Computed values

When Nb8Sn [Fmmm] is calculated with SevenNet-l3i5 (machine-learned potential), the wavenumber of the lowest-lying optical phonon at the Brillouin zone centre (negative if imaginary) is 61.90 cm⁻¹. We ran LAK on Be3 Se4 Zn1 [P-43m] (10 GPa) and found that its cell volume per atom is 17 Å3/atom. When Cr1 H6 Na3 [R-3] is calculated with DFT-PBEsol (remark: without LO-TO splitting), the maximum zone-center phonon frequency (no LO-TO splitting) is 1670 cm⁻¹. When Bi2 S6 Sb1 Sc1 [P1] (+2.4% [001] uniaxial strain, lateral dimensions fixed) is calculated with PET-OMAD-S (machine-learned potential), the energy relative to the unstrained structure is 3.063 meV per atom and the uniaxial stress (tension positive) is 1.591 GPa. When SrWO4 (I41/a) is measured, the formation enthalpy is -1635 kJ/mol, or -2.8243 eV/atom (298 K). We ran DFT (LDA) on scheelite strontium tungstate [I4_1/a] and found that its formation energy from the elements is -3.0 eV/atom. In the lab, unstrained MgV2O6 (C2/m) shows a volume of 11.28 Å³/atom (diffraction). When MgV2O6 (magnesium metavanadate) [C2/m] (under uniaxial strain of -1.2% in the [100] direction) is calculated with DFT-r2SCAN (remark: doubtful: a label or description may not fit the structure that was computed), the cell volume per atom is 13 Å3/atom. We ran SevenNet-0 (machine-learned potential) on N1 Sc1 Sn1 Zr1 [P-6m2] and found that its second-order elastic constant C44 is 44.84 GPa, its Hill-averaged Poisson ratio is 0.363, its longitudinal wave velocity of the polycrystalline aggregate is 5.420 km s⁻¹, its shear sound speed (polycrystalline) is 2.514 km s⁻¹ and its Debye temperature (elastic) is 325.7 K. When NiCu2 [I4/mmm] (-2.4% uniaxial strain along [110]) is calculated with DFT-r2SCAN, the wavenumber of the lowest-lying optical phonon at the Brillouin zone centre (negative if imaginary) is 151.3 cm⁻¹.